We ran PET-OMAD-S+D3(BJ) (machine-learned potential) on rhombohedral Al2InGaO6 (R3) and found that its volume per atom is 9.6 A^3/atom.
When rhombohedral NiCO3 (R-3c) (under biaxial strain of +0.5% in the (0001) plane) is calculated with PBEsol, the largest on-site spin moment is 1.521 μB. In the lab, NiCO3 (R-3c) shows an ordered moment of 1.9 μB (for Ni, at 4.5 K, by neutron diffraction, on a powder).
We ran PBE on C54 TiSi2 (Fddd) (under biaxial strain of -3% in the (010) plane) and found that its N(E) within ~0.2 eV of E_F is 0.354 states/eV per atom, its strain energy is 37.94 meV atom⁻¹ and its average in-plane stress (σ_xx + σ_yy)/2 (tensile > 0) is -15.36 GPa.
When hexagonal GaAl2N3 (P6_3mc) is calculated with PBEsol, the volume per atom is 10.8 A^3/atom.
We ran LDA on rhombohedral BiFeO3 (R3c) (remark: doubtful: it includes the strain energy of another functional's geometry) and found that its formation energy is -1.49 eV/atom.
We ran PBEsol on SnPbSi2O8 (Pmmm) and found that its reciprocal of the direction-averaged inverse hole effective mass is 1.450 mₑ.
We ran PBE+SOC on tetragonal GeO2 (pressure: 12 GPa) and found that its reciprocal of the direction-averaged inverse hole effective mass is 1.246 mₑ.
When monoclinic LiGaW2O8 (P2/c) is calculated with PBEsol0, the computed minimum direct energy gap is 5.442 eV.
We ran r2SCAN on a sheet of H2MnO2 (+1% biaxial strain in its plane) and found that its net magnetic moment μ is 1.00 μB/atom.
When monoclinic Pt3PdSi4 (Pm) (under biaxial strain of +2.4% in the (100) plane) is calculated with SevenNet-l3i5 (machine-learned potential), the volume per atom is 15.7 A^3/atom.
We ran PBEsol on trigonal AlIn2N3 (P-3m1) and found that its m_e* is 0.14 mₑ.
We ran PBEsol on trigonal SrCd2As2 (P-3m1) (+2% strain applied along the [1-100] axis) and found that its lowest zone-centre optic mode frequency (negative when imaginary) is 59.47 cm^-1.
We ran PET-OMAD-S (machine-learned potential) on cubic Li2AuGe (F-43m) (+1.6% strain applied along the [001] axis) and found that its volume per atom is 14.5 A^3/atom. In experiments on unstrained Li2AuGe (F-43m), the volume is 14.68 Å³/atom (diffraction).
When tetragonal AlTaO4 (I-4m2) is calculated with PET-MAD-S 1.6 (machine-learned potential), the volume per atom is 11.4 A^3/atom. In experiments on AlTaO4 (C2/m), the volume is 11.73 Å³/atom (diffraction).
When BaPbTi2O6 (Amm2) (-0.75% biaxial strain in the (001) plane) is calculated with PET-OMAD-S+D3(BJ) (machine-learned potential), the strain energy is 1.508 meV atom⁻¹ and the average in-plane stress (σ_xx + σ_yy)/2 (tensile > 0) is -2.677 GPa.
We ran LDA on NiAs-type MoN (P63/mmc) (+2.25% uniaxial strain along [0001], other dimensions held) and found that its N(E) within ~0.2 eV of E_F is 0.493 states/eV per atom, its average Fermi velocity is 6.908 10⁵ m/s and its uniaxial stress σ (positive in tension) is 18.69 GPa.
When BaMgF2I2 (Cm) is calculated with r2SCAN, the volume per atom is 27.8 A^3/atom.
When Ta2CSi (R-3m) is calculated with LAK, the computed energy band gap is 0.00 eV.
When D03 Cu3Al (Fm-3m) is calculated with r2SCAN, the N(E) within ~0.2 eV of E_F is 0.255 states/eV per atom, the average Fermi velocity is 12.32 10⁵ m/s, the isotropic shear modulus μ (Hill approximation) is 43.42 GPa, the Young's modulus (Voigt–Reuss–Hill average) is 118.9 GPa, the elastic constant C11 is 159.7 GPa and the elastic constant C12 is 148.1 GPa. In the lab, Cu3Al (bcc, Im-3m) shows a Young's modulus of 81.4 GPa (polycrystal, 873 K).
When t-BaSnF4 (uniaxial strain ∥ [110]: +3%, transverse dimensions constant) is calculated with PBE+D3(BJ), the strain energy is 2.731 meV atom⁻¹ and the uniaxial stress σ (positive in tension) is 1.631 GPa.
When orthorhombic Nb3B4 (Immm) is calculated with r2SCAN, the N(E) within ~0.2 eV of E_F is 0.284 states/eV per atom.
When monoclinic Al4P3As (Cm) (+3.6% biaxial strain in (001), no Poisson relaxation) is calculated with PBE0@PBE, the computed energy band gap is 2.76 eV.
When rhombohedral Bi2RuFeO6 (R3) (under biaxial strain of -1% in the (0001) plane) is calculated with PBEsol, the length of lattice vector a is 5.562 Å, the c-axis lattice parameter is 13.56 Å, the crystal density is 9.203 g cm⁻³, the average nearest-neighbor distance is 2.061 Å, the shortest bond length from Ru to its first coordination sphere is 2.014 Å and the d_max from Ru to its first coordination shell is 2.021 Å.
We ran SevenNet-0 (machine-learned potential) on MnZnTiO4 (Imma) (-0.75% uniaxial strain along [001]) and found that its strain energy is 0.217 meV atom⁻¹ and its uniaxial stress σ (positive in tension) is -0.780 GPa.